optB88-vdW run on hexagonal NbMo3S8 [P-6m2], V_{S}^0 center (site 4 of 4), 36-atom cell, from the pure elements (remark: doubtful: it includes the strain energy of another functional's geometry) finished: defect formation energy = 2.59 eV
PBE+D3(BJ) run on (010) monoclinic AlBNP surface [Cm], 6.1 Å film finished: electron affinity = 3.69 eV
DFT (PBE) run on Cd3SSeTe [P3m1], neutral Se interstitial, 24-atom cell, from the pure elements (remark: doubtful: it includes the strain energy of another functional's geometry) finished: defect formation energy = 1.78 eV
PBE0@PBE run on (100) monoclinic gallia surface, 18.2 Å film finished: computed band gap = 4.44 eV [observed: bulk Ga2O3 (β, C2/m): optical gap 4.7 eV (single crystal, (100) face, UV transmission)]
DFT (PBE) run on trigonal Ge5Si2C [P3m1], In_{Ge} center (site 4 of 5), 20% In finished: density of states within about 0.4 eV of the Fermi level = 0.171 states/eV per atom
rev-vdW-DF2 run on monoclinic WReS4 [C2/m], 2D sheet, 2 layers finished: work function = 4.53 eV
DFT (PBEsol) run on thortveitite-type In2Ge2O7 [C2/m], (110) surface, 15.7 Å film finished: ionization potential = 7.41 eV
r2SCAN meta-GGA run on In2AlAs3 [I-4m2] finished: computed widest gap near the Fermi level = 0.565 eV, computed gap between filled and empty levels = 0.565 eV
r2SCAN+rVV10 run on monoclinic RuRh [C2/m] finished: computed band gap = 0.00 eV
DFT (PBE) run on orthorhombic ordered Sn0.5Ge0.5O2 [Cmmm], F_{O} center (next to 1 Ge and 2 Sn), 1 in 16 finished: lattice constant a = 6.676 Å, lattice constant b = 6.654 Å, lattice constant c = 3.117 Å, mean distance from the doped site to its 3 nearest neighbours = 2.173 Å, change in volume per atom = 3.428 %
DFT (PBEsol) run on tetragonal Si4Ge3C [P-42m], under -3% of biaxial strain in the (001) plane finished: lattice constant a = 5.085 Å, lattice constant c = 5.355 Å
PBE0@PBE run on (0001) ilmenite-type zinc tin trioxide surface, 9.5 Å film finished: computed band gap = 4.41 eV [observed: bulk ZnSnO3 (R-3): band gap 3.7 eV (powder, optical absorption)]
DFT-LDA run on Ti2Si3C5 [P3m1], Nb substituting for Ti (site 1 of 2), 25% Nb (remark: doubtful) finished: net spin moment of the cell = 0.496 μB, largest spin moment on one atom = 0.236 μB
MACE-MPA-0 (machine-learned potential) run on trigonal MgCdZnTe3 [P3m1], Zn_{Mg}^0 center, 24-atom cell, from the pure elements finished: defect formation energy = 0.85 eV
r2SCAN+rVV10 run on trigonal CoAgCu2 [P3m1], Fe_{Co} center, 25% Fe finished: density of states within about 0.4 eV of the Fermi level = 0.467 states/eV per atom, spin polarisation near the Fermi level = -44.16 %, net spin moment of the cell = 8.967 μB, largest spin moment on one atom = 3.177 μB
DFT (PBEsol) run on VWGe2Si2 [P4/mmm] finished: density of states within about 0.2 eV of the Fermi level = 0.349 states/eV per atom, shear modulus (Hill average) = 154.0 GPa, Young's modulus (Hill average) = 363.4 GPa, elastic constant C11 = 312.3 GPa, elastic constant C12 = 140.2 GPa, elastic constant C13 = 96.17 GPa
DFT (PBEsol) run on Pb3C2Ge [P3m1], (11-20) surface, 3.9 Å film (remark: doubtful) finished: work function = 4.31 eV
DFT (PBE) run on monoclinic ordered Ge1.5Si1.5N4 [C2], O_{N} center (site 1 of 4), 6.25% O finished: lattice constant a = 9.460 Å, lattice constant b = 6.678 Å, lattice constant c = 6.694 Å, mean distance from the doped site to its 3 nearest neighbours = 1.949 Å, change in volume per atom = 1.837 %
HSE06 hybrid DFT run on rhombohedral C (carbon) [R-3m], 2D sheet, 3 layers (remark: doubtful) finished: work function = 4.34 eV [observed: C (graphene, P63/mmc): work function 4.6 eV (monolayer)]
HSE06 hybrid DFT run on (11-20) trigonal InGaAlAs3 surface [P3m1], 8.3 Å film finished: electron affinity = 3.69 eV
PBE+D3(BJ) run on Hf3NbS8 [P2/m] finished: density of states within about 0.4 eV of the Fermi level = 0.241 states/eV per atom
DFT (PBE) run on A15 niobium stannide [Pm-3n], N_{i}^0 center, 32-atom cell finished: largest shift of a host atom = 0.114 Å
PBE+D3(BJ) run on rhombohedral ScSbSTe2 [R3m], 2D sheet, 2 layers finished: cleavage energy = 0.84 J/m²
AM05 run on PdAl2 [Fm-3m], (111) surface, 10.3 Å film (remark: doubtful) finished: density of states within about 0.2 eV of the Fermi level = 0.474 states/eV per atom
PET-MAD-S 1.6 (machine-learned potential) run on (100) stannite copper cadmium germanium selenide surface, 8.6 Å film finished: surface energy = 0.75 J/m²
DFT (PBE) run on AlInO3 [R3c], neutral Al vacancy, 40-atom cell, from the pure elements (remark: doubtful: it includes the strain energy of another functional's geometry) finished: defect formation energy = 12.20 eV
SevenNet-l3i5 (machine-learned potential) run on PdNiSi2 [P21/m] finished: shear modulus (Hill average) = 33.73 GPa, Young's modulus (Hill average) = 94.41 GPa
r2SCAN meta-GGA run on (10-10) trigonal Al5InN6 surface [P31m], 14.4 Å film (remark: doubtful: it includes the strain energy of another functional's geometry) finished: surface energy = 2.30 J/m²
PW91 run on cubic Ta3Cu [Pm-3m] finished: density of states within about 0.2 eV of the Fermi level = 1.160 states/eV per atom, mean Fermi velocity = 3.849 10⁵ m/s
PBE+D3(BJ) run on cubic boron monophosphide, V_{B}^0 center, 54-atom cell, P-rich (remark: doubtful: it includes the strain energy of another functional's geometry) finished: defect formation energy = 2.94 eV
DFT (PBEsol) run on (11-20) rhombohedral molybdenum diboride surface, 7.5 Å film finished: surface energy = 3.39 J/m²
DFT (PBE) run on GaAlN2 [Pmn21] finished: mean electronic relative permittivity = 5.163, long-wavelength refractive index (mean over directions) = 2.272 [observed: Al0.5Ga0.5N (alloy, P63mc): electronic permittivity 4.4 (film, in the basal plane, infrared ellipsometry)]